{"compound": "AgK2", "space_group": "P-3m1", "method": "r2SCAN+rVV10", "volume per atom [Å³ per atom]": 51.4}
{"compound": "V3Sr5O13", "space_group": "P63/m", "method": "r2SCAN+U", "net spin moment [μB per atom]": 0.00}
{"compound": "MgSb2O4", "space_group": "P42/mbc", "method": "HSE", "theoretical Eg [eV]": 3.48}
{"compound": "beta-W", "system": "spin-paired calculation", "method": "r²SCAN", "volume per atom [Å³ per atom]": 16.1, "measured": "W (Pm-3n): volume 16.42 Å³/atom (diffraction)"}